Calculated properties

We ran PBE on tetragonal LaPd₂As₂ (lanthanum palladium arsenide) [P4/mmm, #123] and found that its volume is 20.2 Å³/atom.
We ran PBE on Pr2CoGa8 [P4/mmm] and found that its volume is 19.6 Å³/atom.
We ran PBEsol on GaAlB2N4 [P3m1] (+0.75% biaxial strain in the (0001) plane) and found that its volume is 8.5 Å³/atom.
We ran r²SCAN on KAg2BN2 [I4/mmm] and found that its volume is 15.1 Å³/atom.
When CuAl2-type Ta2Ni [I4/mcm] is calculated with EAM (force field), the volume is 15.4 Å³/atom. Measurements on it find a volume of 15.55 Å³/atom (diffraction).
We ran LDA on orthorhombic Pb₂SSe [Amm2, #38] and found that its volume is 25.8 Å³/atom.
When stannite-type Cu₂HgGeS₄ (+0.75% [110] uniaxial strain) is calculated with r²SCAN, the volume is 20.0 Å³/atom. In the lab, unstrained Cu2HgGeS4 (I-42m) shows a volume of 19.84 Å³/atom (diffraction).
When α-AlF3 [R-3c] is calculated with SevenNet-l3i5 (machine-learned potential), the volume is 11.5 Å³/atom. As measured, it has a volume of 10.92 Å³/atom (diffraction).
We ran PBEsol on cubic Co-Al compound CoAl₃ [Pm3̄m, #221] (-2.4% [111] uniaxial strain) and found that its volume is 13.2 Å³/atom.
When tetragonal NaFeO₂ (sodium ferrite) [P4₁2₁2, #92] (starting from the P41212 structure) is calculated with PET-OMat-S (machine-learned potential) (remark: not the ground state), the volume is 14.6 Å³/atom. Measurements on NaFeO2 (Pna21) find a volume of 13.60 Å³/atom (diffraction).
We ran PBE on MnRh2Lu [Fm-3m] and found that its volume is 16.4 Å³/atom.
When hexagonal Li3P [P63/mmc] is calculated with PBEsol, the volume is 14.6 Å³/atom. Measurements on it find a volume of 14.63 Å³/atom (167 K, diffraction).
We ran PET-OMAD-S (machine-learned potential) on tetragonal BaInP (barium indium phosphide) [I4₁md, #109] (pressurized to 4.5 GPa) and found that its volume is 26.3 Å³/atom.
When orthorhombic SrCaHf₂O₆ (strontium calcium hafnium oxide) [Imm2, #44] is calculated with SevenNet-l3i5 (machine-learned potential), the volume is 13.5 Å³/atom.
When monoclinic Ge₂BiSbTe₅ [Cm, #8] (ε_biax = +3% in the (010) plane) is calculated with PBE, the volume is 35.0 Å³/atom.
We ran r2SCAN+D3(BJ) on orthorhombic TaNbW₂Se₈ (tantalum niobium tungsten selenide) [Pmm2, #25] (ε_biax = -3.6% in the (010) plane) and found that its volume is 20.1 Å³/atom.
When tetragonal Ag-Cd compound Ag₂Cd [I4/mmm, #139] (ε_biax = +1.5% in the (001) plane) is calculated with PET-OMAD-S (machine-learned potential), the volume is 17.7 Å³/atom.
We ran PBE on triclinic Hg₄S₂SeTe [P1, #1] (P1 site ordering, fraction of unlike pairs = 50%) and found that its volume is 30.8 Å³/atom.
When trigonal Ge₄S₇Se [P3m1, #156] (ε_biax = +1% in the (0001) plane) is calculated with PBE+D3(BJ), the volume is 19.9 Å³/atom.
We ran PBE+D3 on cubic Cs₂CuInI₆ (cesium copper indium iodide) [Fm3̄m, #225] and found that its volume is 40.4 Å³/atom.
When TaMo [Cmmm] is calculated with PET-OMAD-S (machine-learned potential), the volume is 16.4 Å³/atom.
We ran PBE on cubic La₂MgSnO₆ (lanthanum magnesium tin oxide) [Fm3̄m, #225] (pressurized to 10 GPa) and found that its volume is 12.3 Å³/atom.
When monoclinic SnGeTe₂ [Cm, #8] is calculated with PET-OMAD-S (machine-learned potential) (remark: doubtful), the volume is 28.3 Å³/atom.
When Al (aluminum) is calculated with SevenNet-l3i5 (machine-learned potential), the volume is 16.5 Å³/atom. Experiment gives Al (Fm-3m) a volume of 16.41 Å³/atom (diffraction).